Crystal	Space group	System	experiment	Method	Remark	Result
ordered BeSn0.5Si0.5P2	I-4, no. 82	ε_biax = +3% in the (001) plane, all other strains zero	-	HSE06	-	theoretical minimum direct band gap 1.996 eV
ordered Zn2AsI0.5Br0.5	I-4, no. 82	-	-	rev-vdW-DF2	-	heat of formation -0.4 eV/atom
CaSi2	P4332, no. 212	-	-	HISS	-	max. Γ phonon freq. (computed cell) 469.9 1/cm
CdMg2Se2Te	Cmc21, no. 36	-	-	DSH	-	theoretical energy gap 3.4 eV
rock-salt ScN	Fm-3m	-	volume 10.94 Å³/atom (diffraction)	LDA	-	V/N 11 Å³ per atom
Al3BN2P2	Cm	-	-	r2SCAN	without LO-TO splitting	highest Γ-point phonon frequency 748 1/cm
Ga2Pd3B	Pmm2, no. 25	-	-	r2SCAN-L	-	V/N 14 Å³ per atom
NiRhCaSi2	I-4m2, no. 119	-1.2% [110] uniaxial strain	-	r2SCAN	-	frequency of the lowest Γ-point optical mode (negative values denote imaginary frequencies) 174.9 1/cm
AgCs2As	Cmcm, no. 63	+4.5% (001) biaxial strain	-	HSE06	-	theoretical minimum direct band gap 1.612 eV
GaNi2Cd	P4/mmm, no. 123	at the lattice parameters of MgNi2Ga	-	HSE06	-	theoretical energy gap 0.0 eV
KGe2H3O5	P1, no. 1	-	-	HSE06	-	theoretical energy gap 3.1 eV
MgCu2GeTe4	I-42m	+4.5% biaxial strain in the (001) plane, other dimensions held	-	MACE-MPA-0 (machine-learned potential)	-	frequency of the lowest Γ-point optical mode (negative values denote imaginary frequencies) 55.63 1/cm
InZnCuBa	R3m, no. 160	-	-	BLYP	-	density of states N(E) averaged over approximately E_F ± 0.2 eV 0.767 states/eV per atom; average Fermi velocity 4.145 10⁵ m/s
FeAlO4	P21/c	-	-	PBEsol	not the ground state	bulk modulus B 223 GPa
Ga2BaB2O7	R32, no. 155	at the lattice parameters of SrGa2B2O7	-	MS-PBEl	-	theoretical energy gap 4.7 eV
GeSi2	I41/amd	-	-	PBEsol	without LO-TO splitting	highest Γ-point phonon frequency 482 1/cm
TaNbMo4	P-3m1	-	-	r2SCAN	-	density of states N(E) averaged over approximately E_F ± 0.2 eV 0.482 states/eV per atom; free-carrier plasma energy averaged over all directions 7.558 eV; intraband plasma energy for polarisation parallel to the basal plane 7.554 eV; bare c-axis plasma frequency ω_p,c 7.567 eV; directionally averaged resistivity–mean free path product 7.591 10⁻¹⁶ Ω m²; product of resistivity and electron mean free path in the ab plane 7.726 10⁻¹⁶ Ω m²
AuAgCs2Te2	P-6m2, no. 187	-0.5% [0001] uniaxial strain	-	BEEF-vdW	without LO-TO splitting	highest Γ-point phonon frequency 116 1/cm
Ga5InN5Sb	P3m1, no. 156	-	-	LDA	-	V/N 14 Å³ per atom
MnNbRb2F6	Fm-3m, no. 225	-	-	PBEsol	-	V/N 16 Å³ per atom
ordered MgGeP0.5As0.5Bi	C2, no. 5	-	-	MS2	doubtful: it includes the strain energy of another functional's geometry	heat of formation -0.1 eV/atom
Rb2LuScS4	P2/m	-	-	MACE-MPA-0 (machine-learned potential)	-	arithmetic mean of the Voigt and Reuss shear moduli 27.58 GPa; E_Hill 68.49 GPa; Hill-averaged Poisson ratio 0.242; longitudinal sound speed in the polycrystalline material 4.388 km/s; transverse wave speed c_T in a polycrystalline solid 2.561 km/s; Debye temperature from elastic constants 286.9 K
ordered K0.25Rb0.75ClF	Amm2, no. 38	-	-	r2SCAN	-	V/N 24 Å³ per atom
Mn2PbI6	C2/m, no. 12	-	-	r2SCAN+rVV10	-	net spin moment 1.1 μB per atom
TaTi2B6	P6/mmm, no. 191	-	-	PBEsol	-	frequency of the lowest Γ-point optical mode (negative values denote imaginary frequencies) 246.0 1/cm; e-ph resistivity at room temperature (I ∥ ab) 4.879 micro-ohm cm; 300 K lattice-scattering resistivity along c 4.818 micro-ohm cm; λ_e-ph 0.236; average distance an electron travels between collisions at room temperature 20.83 nm
NbInNa2O4	I-42m, no. 121	-	-	r2SCAN	-	frequency of the lowest Γ-point optical mode (negative values denote imaginary frequencies) -129.3 1/cm; direction-averaged optical dielectric constant 4.034; n_avg (long-wavelength limit, mean over directions) 2.009; refractive index difference n_e − n_o -0.057
AlAg2Cu	I4/mmm, no. 139	-	-	optB88-vdW	-	density of states N(E) averaged over approximately E_F ± 0.2 eV 0.292 states/eV per atom
SrCa2Br6	P-62m, no. 189	-	-	Hartree-Fock	-	V/N 32 Å³ per atom
AuKSe	Cmcm, no. 63	-	-	PET-OMat-S (machine-learned potential)	without LO-TO splitting	highest Γ-point phonon frequency 225 1/cm
Hg3Zn2Te5	I-4m2	+2.4% uniaxial strain along [001]	-	BEEF-vdW	-	V/N 35 Å³ per atom
Sn4Si3C	P3m1, no. 156	ε_biax = +2.25% in the (0001) plane, all other strains zero	-	HSE06	-	density of states N(E) averaged over approximately E_F ± 0.2 eV 0.075 states/eV per atom; strain energy E_s 12.61 meV per atom; average in-plane normal stress (+ tensile, − compressive) 3.526 GPa
ordered Sr0.5Ca0.5I0.75Br1.25	Cm, no. 8	-	-	LDA	doubtful: it includes the strain energy of another functional's geometry	heat of formation -2.2 eV/atom